First-principles data

| Formula | Symmetry | Functional | Volume [Å³/atom] | expt. |
|---|---|---|---|---|
| Na<sub>2</sub>SnBi | Pbcm, orthorhombic | r2SCAN+rVV10 | 29.2 | - |
| BiSb<sub>2</sub>Te<sub>3</sub> | P-3m1, trigonal | r²SCAN | 34.5 | - |
| tetragonal calcium titanate | I4/mcm, tetragonal | HSE | 11.1 | volume 11.76 Å³/atom (298 K, diffraction) |
| monoclinic copper germanium sulfide | Cc, monoclinic | r2SCAN+rVV10 | 18.1 | - |
| BiScTe<sub>3</sub> | R3m, rhombohedral | r2SCAN+rVV10 | 32.3 | - |
| CuAu-I ordered In<sub>0.5</sub>Ga<sub>0.5</sub>As | - | HSE | 25.6 | - |
| ordered Bi<sub>2</sub>Se<sub>0.5</sub>S<sub>2.5</sub> | C2/m, monoclinic | r2SCAN+rVV10 | 28.2 | - |
| NaTi<sub>5</sub>Te<sub>10</sub> | P-1, triclinic | r2SCAN+rVV10 | 29.1 | - |